Simulation summary

crystal, space group, case, method, remark, result, observed
ordered WS₀.₅Se₁.₅, "Pmn2₁, orthorhombic", -1.5% biaxial strain parallel to (001), PBE+D3(BJ), doubtful, average electron effective mass 0.41 mₑ, -
HfVO₄, "P-42₁m, tetragonal", +2% biaxial strain parallel to (001), MACE-MPA-0 (machine-learned potential), -, elastic strain energy 6.094 meV/atom; mean in-plane normal stress in the tension-positive convention 3.913 GPa, -
CoNi2Si6, Immm, -0.5% biaxial strain in the (001) plane, DFT (LDA), -, DOS near EF (about ±0.2 eV) 0.139 states/eV per atom; elastic strain energy 0.732 meV/atom; mean in-plane normal stress in the tension-positive convention -1.746 GPa, -
ordered In₀.₅Ga₀.₅P₀.₅As₀.₅, "P-4m2, tetragonal", -, LAK, -, average electron effective mass 0.07 mₑ, -
Li₂PbHfSe₄, "Pmm2, orthorhombic", -, HSE06@PBE, -, calculated direct band gap 1.302 eV, -
TiRuIrAl, "P4mm, tetragonal", -1.5% strain applied along the [001] axis, DFT (r2SCAN), -, elastic strain energy 3.981 meV/atom; applied uniaxial stress (σ > 0 for tension) -6.066 GPa, -
ordered ScIn₀.₅Ga₀.₅S₃, "Cm, monoclinic", -2% biaxial strain parallel to (001), r2SCAN+rVV10, -, calculated direct band gap 2.057 eV, -
ZrMoS5, I4mm, -, PET-MAD-S 1.6 (machine-learned potential), -, lowest q = 0 optical phonon frequency ν_opt (minus sign if imaginary) -61.93 cm-1, -
baddeleyite-type TiO2, P21/c, "+1.6% biaxial strain in the (001) plane, other dimensions held", DFT-PBEsol, -, mean nearest-neighbour distance 1.921 angstrom; shortest O–neighbor distance in the first coordination shell 1.881 angstrom; longest O–neighbour distance in the first coordination sphere 2.259 angstrom, -
D03 Fe3Ga, Fm-3m, no spin, TPSS, doubtful: it includes the strain energy of another functional's geometry, relative energy vs. the run started from ferromagnetic order 382.7 meV per Fe atom, -
α-caesium lead iodide, -, -, SCAN, -, average electron effective mass 0.17 mₑ, -
alpha-LiAlO2, R-3m, -1% uniaxial strain along [0001], rigid-ion Morse (force field), -, atomic volume 8 Å³/atom, "unstrained LiAlO2 (P41212): volume = 10.43 Å³/atom (345 K, diffraction)"
CuAu-type In₀.₅Ga₀.₅As, -, -, DFT (r2SCAN), -, atomic volume 26 Å³/atom, -
MoS2, -, "sheet, +2% biaxial strain in its plane", DFT-PBEsol, without LO-TO splitting, ω_max(Γ) 463 cm-1, -
NbMoN₂, "Pnnm, orthorhombic", -, DFT-PBE, -, density 8.604 g/cm^3; mean nearest-neighbour distance 2.201 angstrom, -
potassium niobium oxide, "C2/m, monoclinic", -, MACE-MPA-0 (machine-learned potential), -, formation energy per atom -2.5 eV atom⁻¹, "KNbO3 (orthorhombic perovskite, Amm2): formation enthalpy = -1336 kJ/mol (powder, 298 K, oxide melt solution calorimetry with thermochemical cycle)"